DFT results

LiScSiO4 in Pnma
functional: a Pourbaix diagram (r2SCAN, with tabulated energies of ions and oxides)
log₁₀ S (solubility S in mol kg⁻¹) at pH = 13, E = 1 V: -2.0